DFT results

Q: What does rVV10 give for C18H15IF3NO in P1 (remark: doubtful: the cell isn't fully relaxed; without LO-TO splitting)?
A: The highest zone-center phonon frequency is 3293 cm-1.

Q: What does PBEsol give for V3WCN2 in Imm2, orthorhombic?
A: The formation energy is -0.79 eV/atom.

Q: What does r2SCAN give for Y6AsP4Bi in C2/m, monoclinic (+1.6% axial strain along [001] at fixed cross-section)?
A: The density of states within about 0.4 eV of the Fermi level is 0.104 states/eV per atom, the energy relative to the unstrained cell is 2.836 meV/atom and the uniaxial stress, positive in tension is 2.338 GPa.

Q: What does LDA give for TaFeGa5 in P4/mmm, tetragonal?
A: The calculated band gap is 0.00 eV.

Q: What does HSE03 give for TmMn2Ge2 in I4/mmm, tetragonal (+3% biaxial strain parallel to (110), zero out-of-plane strain)?
A: The net magnetic moment is 1.93 μB/atom.

Q: What does PET-OMat-S (machine-learned potential) give for CoRhNi4Zn2C2 in I4/mmm, tetragonal?
A: The formation energy is -0.09 eV/atom.

Q: What does HSE06 give for LiSc4Co2 in R-3m, rhombohedral (cell parameters taken from LiSc4Ir2)?
A: The density of states within about 0.2 eV of the Fermi level is 0.694 states/eV per atom.

Q: What does r2SCAN give for In5GaN3As3 in P3m1, trigonal (at 5 GPa)?
A: The volume is 16.3 Å³/atom.

Q: What does GAM give for Lu3IrCo2 in P-3m1, trigonal?
A: The density of states within about 0.4 eV of the Fermi level is 0.577 states/eV per atom, the spin polarisation near the Fermi level is -17.09 % and the largest spin moment on one atom is 0.876 μB.

Q: What does r2SCAN give for Cu2ZnO4 in I41/a, tetragonal (+1.2% equibiaxial strain in (001))?
A: The strain normal to the (001) plane is -1.011 %.

Q: What does PBEsol give for ReCo3 in P63/mmc, hexagonal (cell parameters taken from ReIr3)?
A: The spin polarisation near the Fermi level is 5.85 %, the shear modulus (Hill average) is 61.22 GPa, the Young's modulus (Hill average) is 117.1 GPa, the elastic constant C11 is 93.79 GPa, the elastic constant C12 is -13.95 GPa and the elastic constant C13 is -3.27 GPa.

Task: estimate the GAM result for TiCoCuZn in F-43m (remark: doubtful; without LO-TO splitting).
Answer: highest zone-center phonon frequency 273 cm-1

Task: estimate the PBEsol+DMFT result for MnCo5Tl6 in Cmmm, orthorhombic.
Answer: largest lasting moment of a d shell in the paramagnet 3.398 μB and largest instantaneous moment of a d shell 3.553 μB

Q: What does rVV10 give for CO2 in Pnma (at 3 GPa) (remark: without LO-TO splitting)?
A: The highest zone-center phonon frequency is 2335 cm-1.
Experimentally, CO2 (alpha-CO2 (cubic), Pa-3) has a highest zone-centre phonon of 2344 cm⁻¹ (film, 65 K, infrared transmission spectroscopy).

Task: estimate the MACE-MPA-0 (machine-learned potential) result for PdCuPTe2 in Cmc21, orthorhombic (remark: without LO-TO splitting).
Answer: highest zone-center phonon frequency 278 cm-1

Q: What does LDA give for hafnium trisulfide (HfS3) in P21/m, monoclinic (-1.5% strain applied along the [100] axis)?
A: The volume is 18.7 Å³/atom.

Task: estimate the PBEsol result for uranium nitride chloride (UNCl) in P4/nmm, tetragonal (remark: doubtful).
Answer: density of states within about 0.2 eV of the Fermi level 1.786 states/eV per atom and spin polarisation near the Fermi level 98.74 %

Q: What does r2SCAN give for Mg4Pd3Cu in Pmmm, orthorhombic?
A: The volume is 15.6 Å³/atom.

Q: What does PET-OMat-S (machine-learned potential) give for CaMnCl6 in R-3, rhombohedral?
A: The shear modulus (Hill average) is 11.63 GPa, the Young's modulus (Hill average) is 28.78 GPa, the elastic constant C11 is 30.48 GPa, the elastic constant C12 is 4.66 GPa, the elastic constant C13 is 15.25 GPa and the elastic constant C33 is 41.72 GPa.

Task: estimate the r2SCAN result for 1T-palladium ditelluride (+3% equibiaxial strain in (10-10)).
Answer: density of states within about 0.2 eV of the Fermi level 0.461 states/eV per atom, mean Fermi velocity 5.929 10⁵ m/s, energy relative to the unstrained cell 10.70 meV/atom and mean in-plane stress, positive in tension 2.194 GPa

Task: estimate the PBEsol result for MnFe3P4 in Pmm2.
Answer: density of states within about 0.2 eV of the Fermi level 0.819 states/eV per atom

Q: What does PBEsol+D3 give for KSbCl4 in C2/m (remark: doubtful: it relaxed to a cell whose proportions differ from the given one's by over 8%; without LO-TO splitting)?
A: The highest zone-center phonon frequency is 260 cm-1.

Task: estimate the HSE06 result for PdWS2Se2 in C2/m, monoclinic (remark: doubtful: it includes the strain energy of another functional's geometry).
Answer: formation energy -0.26 eV/atom

Q: What does HSE06 give for Ba2SrCaSe3S in P1, triclinic?
A: The formation energy is -2.24 eV/atom.

Q: What does PBEsol give for Sr2ZrPt3Sb4 in P-4m2, tetragonal (-1.2% equibiaxial strain in (001))?
A: The calculated band gap is 0.00 eV.

Task: estimate the PBEsol result for Ti2GeN in R-3m, rhombohedral (remark: without LO-TO splitting).
Answer: highest zone-center phonon frequency 620 cm-1

Task: estimate the HSE06 result for In2SSe2 in Immm, orthorhombic.
Answer: calculated smallest direct gap 0.839 eV

Task: estimate the LDA result for C10H15N3O8 in P1, triclinic (remark: doubtful: it includes the strain energy of another functional's geometry).
Answer: formation energy -0.76 eV/atom

Q: What does LDA give for nickel (Ni) in Fm-3m, cubic (+1.5% axial strain along [111] at fixed cross-section)?
A: The density of states within about 0.2 eV of the Fermi level is 1.785 states/eV per atom, the mean Fermi velocity is 2.683 10⁵ m/s, the spin polarisation near the Fermi level is -79.34 % and the largest spin moment on one atom is 0.609 μB.
In experiments on unstrained Ni (fcc, Fm-3m), the ordered moment is 0.6 μB (for Ni, 0 K, neutron diffraction).

Task: estimate the r2SCAN+D3(BJ) result for C32H22Br2O2 in P-1.
Answer: lowest optical phonon at the zone centre (negative if imaginary) 23.79 cm⁻¹

Task: estimate the PET-MAD-S 1.6 (machine-learned potential) result for Cd2Sn2ZnSe5 in R3m, rhombohedral (at 3 GPa).
Answer: volume 22.7 Å³/atom

Task: estimate the PBEsol result for WNi2Si2 in I4/mmm, tetragonal.
Answer: lowest optical phonon at the zone centre (negative if imaginary) 124.7 cm⁻¹